{"formula": "L10 FePd", "case": "FM", "xc": "SCAN", "DOS within ~0.4 eV of E_F [states/eV per atom]": 0.580, "spin polarisation of the electronic states near the Fermi level [%]": -56.32, "highest spin magnetic moment among all atomic sites [Bohr magnetons]": 3.159, "experiment": "FePd (P4/mmm): ordered moment = 3.01 μB (for Fe, extrapolated from room temperature to 0 K, by neutron diffraction)"}
{"formula": "YAlO3", "sg": "R-3c", "xc": "DFT (PBEsol)", "cell volume per atom [Å^3/atom]": 10.0, "experiment": "YAlO3 (P63/mmc): volume = 12.34 Å³/atom (diffraction)"}
{"formula": "PbSiCSn", "sg": "Pmm2", "case": "in the unit cell of GeSiCSn", "xc": "DFT (PBE)", "DOS within ~0.2 eV of E_F [states/eV per atom]": 0.272}
{"formula": "ordered Ge1.5Si1.5N4", "sg": "Pm", "case": "(010) plane strained biaxially by +1.6%", "xc": "DFT (PBEsol)", "unit cell dimension a [Å]": 7.947, "b lattice parameter [Å]": 2.977, "cell length c [Å]": 7.973, "mass per unit volume [g/cc]": 4.206, "mean NN distance [Å]": 1.784, "distance from germanium to the closest atom in its first coordination shell [Å]": 1.808}
{"formula": "Ba2HfNbO6", "sg": "P4/mmm", "xc": "MACE-MPA-0 (machine-learned potential)", "cell volume per atom [Å^3/atom]": 14.6}
{"formula": "Sr2InNbS6", "sg": "Pmm2", "case": "in the unit cell of Sr2InVS6", "xc": "DFT (PBEsol)", "theoretical minimum direct band gap [eV]": 0.933}
{"formula": "Cu3Ag3Sn2", "sg": "P4mm", "case": "under an applied pressure of 10 GPa", "xc": "DFT (PBE)", "unit cell dimension a [Å]": 3.250, "cell length c [Å]": 12.01, "mass per unit volume [g/cc]": 9.839, "mean NN distance [Å]": 2.706, "distance from copper to the closest atom in its first coordination shell [Å]": 2.663, "longest Cu–neighbour distance in the first coordination sphere [Å]": 3.250}
{"formula": "InB5N3P3", "sg": "Amm2", "xc": "DFT (LDA)", "electron effective mass [m₀]": 0.10}
{"formula": "BaAl2ZrO6", "sg": "P4/mmm", "xc": "DFT (r2SCAN)", "mass per unit volume [g/cc]": 6.008, "mean NN distance [Å]": 1.998, "unit cell dimension a [Å]": 3.744, "cell length c [Å]": 7.462, "mean Zr-site bond distance (CN = 12) [Å]": 2.519}
{"formula": "LaVO3", "sg": "Imma", "case": "on the lattice of YVO3", "xc": "DFT (PBEsol)", "DOS within ~0.2 eV of E_F [states/eV per atom]": 0.563, "spin polarisation of the electronic states near the Fermi level [%]": 62.98, "highest spin magnetic moment among all atomic sites [Bohr magnetons]": 1.463, "experiment": "unstrained LaVO3 (distorted perovskite, Pnma): ordered moment = 1.3 μB (for V, neutron scattering)"}
{"formula": "SiO2", "sg": "Imma", "xc": "DFT (PBEsol)", "unit cell dimension a [Å]": 5.271, "b lattice parameter [Å]": 9.565, "cell length c [Å]": 8.937, "mass per unit volume [g/cc]": 1.772, "mean NN distance [Å]": 1.612, "shortest Si–X distance (X any atom) [Å]": 1.606, "experiment": "SiO2 (phase not stated): density = 2.65 g/cm³ (crystalline)"}
{"formula": "hexagonal MoP", "case": "(0001) plane strained biaxially by -2.4%", "xc": "DFT (LDA)", "cell volume per atom [Å^3/atom]": 13.5, "experiment": "unstrained MoP (P-6m2): volume = 14.35 Å³/atom (diffraction)"}
{"formula": "Hf2N", "sg": "P42/mnm", "case": "(110) plane strained biaxially by +1.2%", "xc": "DFT (PBEsol)", "perpendicular strain ε_⊥ along the (110) normal [%]": -0.685}
{"formula": "Y2O3", "sg": "R3m", "xc": "DFT (r2SCAN)", "cell volume per atom [Å^3/atom]": 15.2, "experiment": "Y2O3 (Ia-3): volume = 14.91 Å³/atom (diffraction)"}
{"formula": "CuAu-I ordered In0.5Ga0.5As", "sg": "P-4m2", "xc": "DFT (PBE)", "mass per unit volume [g/cc]": 5.213, "mean NN distance [Å]": 2.554, "unit cell dimension a [Å]": 4.213, "cell length c [Å]": 6.000, "mean As-site bond distance (CN = 4) [Å]": 2.588}
{"formula": "SnCuO2", "case": "sheet", "xc": "DFT (PBEsol)", "remark": "doubtful", "DOS within ~0.2 eV of E_F [states/eV per atom]": 0.281}
{"formula": "rock-salt SnAs", "sg": "Fm-3m", "xc": "DFT (PBEsol)", "DOS within ~0.2 eV of E_F [states/eV per atom]": 0.318, "average electron speed at the Fermi level [10⁵ m/s]": 14.88, "direction-averaged Drude plasma frequency [eV]": 8.940, "directionally averaged resistivity–mean free path product [10⁻¹⁶ Ω m²]": 9.231}
{"formula": "Zr2CN", "sg": "C2/m", "case": "-1.6% [010] uniaxial strain", "xc": "DFT (LDA)", "cell volume per atom [Å^3/atom]": 12.0}
{"formula": "HfWTi2O8", "sg": "Cmm2", "xc": "PBEsol+U", "DOS within ~0.4 eV of E_F [states/eV per atom]": 0.248, "spin polarisation of the electronic states near the Fermi level [%]": 39.14, "highest spin magnetic moment among all atomic sites [Bohr magnetons]": 0.691}
{"formula": "LaCuSTe", "sg": "P21/c", "case": "(010) plane strained biaxially by -0.75%", "xc": "PBE+D3", "cell volume per atom [Å^3/atom]": 23.2, "experiment": "unstrained LaCuSTe (P21/c): volume = 23.46 Å³/atom (153 K, diffraction)"}
{"formula": "Mo6CuPt", "sg": "Pm-3", "xc": "MACE-MPA-0 (machine-learned potential)", "remark": "without LO-TO splitting", "ω_max(Γ) [cm-1]": 181}
{"formula": "RbMgF3", "sg": "Pm-3m", "case": "in the unit cell of CsMgF3", "xc": "HSE06@PBE", "theoretical bandgap energy [eV]": 8.90}
{"formula": "ordered PdSi0.25Ge0.75", "sg": "Pm", "xc": "DFT (PBEsol)", "ΔH_f [eV atom⁻¹]": -0.53}
{"formula": "CoNiCuAl3", "sg": "Pm", "case": "-2.25% biaxial strain in (010), no Poisson relaxation", "xc": "DFT (PBEsol)", "mean NN distance [Å]": 2.435, "distance from aluminum to the closest atom in its first coordination shell [Å]": 2.414, "longest Al–neighbour distance in the first coordination sphere [Å]": 2.981}